First-principles data

KTlH2I4 (space group I422) by HSE06 hybrid DFT → calculated direct gap Eg,dir 4.093 eV
AgNCO (space group P21/m), under biaxial strain of +2% in the (001) plane by HISS → calculated direct gap Eg,dir 5.300 eV
ordered Sc0.25In0.25Al0.5N (space group R-3m) by DD-RSH-CAM → calculated direct gap Eg,dir 4.055 eV
ScGaAl2N4 (space group P4mm), at 2 GPa by M08-HX → calculated direct gap Eg,dir 4.683 eV
AlBiO3 (space group C2/m), under biaxial strain of -1% in the (001) plane by MS1 → calculated direct gap Eg,dir 2.947 eV
hexagonal zinc selenide, under biaxial strain of +1% in the (11-20) plane by DD-RSH-CAM → calculated direct gap Eg,dir 2.755 eV; vs experiment: unstrained ZnSe (wurtzite, P63mc): band gap = 2.8 eV (0 K, direct)
ordered Hg0.25Zn0.75Te (space group Amm2) by HISS+SOC → calculated direct gap Eg,dir 1.504 eV
bromine monochloride (space group Cmcm), under biaxial strain of -1% in the (100) plane by r2SCAN+D3(BJ) (remark: doubtful: it relaxed to a cell whose proportions differ from the given one's by over 8%) → calculated direct gap Eg,dir 2.139 eV
ordered Cs0.5K0.5RbTe (space group P-3m1) by revPBE0+SOC → calculated direct gap Eg,dir 3.118 eV
yttrium oxyselenide (space group P-3m1), -2% strain applied along the [11-20] axis by ωB97X → calculated direct gap Eg,dir 7.786 eV
AgLiZnTe2 (space group P3m1), with the lattice vectors of NaLiZnTe2 by optB86b-vdW → calculated direct gap Eg,dir 0.451 eV
tungsten disulfide (space group P63/mmc), with the lattice vectors of WSe2 by evGW@r2SCAN → calculated direct gap Eg,dir 2.010 eV; vs experiment: unstrained WS2 (P63/mmc): smallest direct gap = 1.98 eV (300 K, A exciton transition energy, exciton binding not added)
Sr2LaTaO6 (space group R-3) by DFT-LDA → calculated direct gap Eg,dir 3.838 eV
CaH4O2Br2 (space group C2/m) by evGW@r2SCAN → calculated direct gap Eg,dir 8.913 eV
HfZr2S3Se3 (space group P3m1) by r2SCAN+rVV10 → calculated direct gap Eg,dir 1.532 eV
Ti2PtNiGe2 (space group R3m) by r2SCAN meta-GGA → calculated direct gap Eg,dir 1.338 eV
ordered Sn0.25Si0.125Ge0.625 (space group Cm), under biaxial strain of +1% in the (001) plane by revM06 → calculated direct gap Eg,dir 1.553 eV
ordered Ba0.5Sr0.5MoO4 (space group Pm) by HSE06 hybrid DFT → calculated direct gap Eg,dir 5.700 eV; vs experiment: Ba0.5Sr0.5MoO4 (alloy, I41/a): band gap = 4.71 eV (nanostructure, UV-visible absorption)
ZrSnSSe3 (space group P3m1), pressurized to 0.5 GPa by HSE06+D3 → calculated direct gap Eg,dir 1.709 eV
Cu2Ga2Se3S (space group C2), at 2 GPa by evGW0@r2SCAN → calculated direct gap Eg,dir 1.263 eV; vs experiment: CuGaS0.5Se1.5 (alloy, I-42d) at ambient pressure: band gap = 1.87 eV (experimental value quoted from Samanta)
CsRb2TaSe4 (space group I-42m) by r2SCANh → calculated direct gap Eg,dir 3.003 eV
ordered K0.5Li0.5BeBi (space group P-3m1) by HSE06 hybrid DFT → calculated direct gap Eg,dir 0.973 eV
FrYSe2 (space group R-3m) by LDA+SOC → calculated direct gap Eg,dir 1.723 eV
Na2MgSnSe4 (space group I-4), pressurized to 0.5 GPa by AM05 → calculated direct gap Eg,dir 1.758 eV
ordered CdBeS1.5Se0.5 (space group Pmm2) by DD-PBE0 → calculated direct gap Eg,dir 2.956 eV
ordered AlP0.25As0.75 (space group P-4m2), +3% biaxial strain in (001), no Poisson relaxation by HSE06 hybrid DFT → calculated direct gap Eg,dir 2.052 eV
AuBO2 (space group Fmmm) by HSE06 hybrid DFT → calculated direct gap Eg,dir 2.540 eV, hole eff. mass (directional harmonic avg.) 1.019 mₑ
Li2ScBO4 (space group I-4) by HSE06 hybrid DFT → calculated direct gap Eg,dir 7.063 eV
AlB2N2P (space group I-4m2), -1.5% strain applied along the [110] axis by HSE06 hybrid DFT → calculated direct gap Eg,dir 2.270 eV
silicon phosphide (space group P-3m1), +2% biaxial strain in (0001), no Poisson relaxation by r2SCAN+D3(BJ) → calculated direct gap Eg,dir 1.972 eV; vs experiment: unstrained SiP (Cmc21): band gap = 1.71 eV
Sn2GeSSe5 (space group P3m1) by HSE06 hybrid DFT → calculated direct gap Eg,dir 1.001 eV
rutile germanium dioxide (space group P42/mnm) by DFT-LDA → calculated direct gap Eg,dir 1.394 eV; vs experiment: band gap = 4.68 eV (rutile)